Computed values

With PET-MAD-S 1.6 (machine-learned potential), we obtain for ilmenite-type zinc metastannate (under uniaxial strain of +1.2% in the [0001] direction) a min. optical phonon freq. at Γ (imag. as negative) of 115.2 1/cm. Calculations on GaAl2BP4 (Pm) with r²SCAN yield an atomic volume of 18.1 Å³ per atom. With HSE06, we obtain for PtGe2 (Pnnm) an atomic volume of 17.5 Å³ per atom. When it is measured, the volume is 17.39 Å³/atom (diffraction). Calculations on NbAgNi4 (No. 216) with PBEsol yield a theoretical density of 9.824 g/cc, an average nearest-neighbour interatomic distance of 2.487 Å, a lattice parameter along the a axis of 6.653 Å and an average distance from the Ni site to its 6 nearest neighbors of 2.352 Å. With PBEsol+DMFT, we obtain for Ti2ZrS5Se (No. 156) a largest paramagnetic-state d-shell local moment at long times of 0.034 Bohr magnetons, an instantaneous d-shell moment (maximum over sites) of 1.451 Bohr magnetons and a quasiparticle mass renormalization of 1.030. With r²SCAN, we obtain for K2MgH3F (No. 71) (ε_biax = +2% in the (001) plane, all other strains zero) a static dielectric constant ε0 of 7.5. Calculations on AgCd2InS4 (I-42m) with PBEsol yield an atomic volume of 24.3 Å³ per atom. Calculations on MgIrSb (No. 216) with PET-OMat-S (machine-learned potential) yield an atomic volume of 20.4 Å³ per atom. Calculations on InAlS3 (R3c) with PBEsol yield an atomic volume of 19.2 Å³ per atom. Calculations on TiMo2S4Se2 (No. 164) with HSE06 yield a density of states within about 0.2 eV of the Fermi energy of 0.255 states/eV per atom. With PBEsol+U, we obtain for CdZn2SeTe2 (No. 156) an atomic volume of 27.8 Å³ per atom. With HSE06, we obtain for WRu3Ge4 (No. 146) a bulk modulus K of 205 GPa. With MACE-MPA-0 (machine-learned potential), we obtain for PbBi2TiO6 (No. 146) (remark: without LO-TO splitting) a maximum zone-center phonon frequency (no LO-TO splitting) of 569 1/cm. Calculations on La2BiO2 (No. 139) with HISS yield an atomic volume of 23.5 Å³ per atom. Calculations on PtIr2Cu3 (No. 187) ((0001)-plane biaxial strain: +1.5%) with MACE-MPA-0 (machine-learned potential) yield an energy relative to the unstrained structure of 8.439 meV/atom and an avg. in-plane stress (+ = tension) of 6.401 GPa. Calculations on KSnS3 (No. 2) ((001)-plane biaxial strain: -1.5%) with r²SCAN yield a min. optical phonon freq. at Γ (imag. as negative) of 62.86 1/cm.